First-principles data

We ran DFT (PBEsol) on TlBiS2 (R-3m) (at 2 GPa) (remark: without LO-TO splitting) and found that its highest-frequency Γ mode without LO–TO splitting is 243 cm⁻¹.

Experimentally, MgS (Fm-3m) has a highest zone-centre phonon of 240 cm⁻¹ (infrared spectroscopy). When wurtzite MgS (P63mc) is calculated with DFT (PBEsol) (remark: without LO-TO splitting), the highest-frequency Γ mode without LO–TO splitting is 337 cm⁻¹.

When tetragonal TaRhAl2 (#123) (lattice fixed to that of TaRhCo2) is calculated with PET-OMat-S (machine-learned potential) (remark: without LO-TO splitting), the highest-frequency Γ mode without LO–TO splitting is 452 cm⁻¹.

We ran DFT (PBEsol) on rhombohedral LaAlO3 (R-3c) (-0.5% biaxial strain in the (0001) plane) (remark: without LO-TO splitting) and found that its highest-frequency Γ mode without LO–TO splitting is 764 cm⁻¹.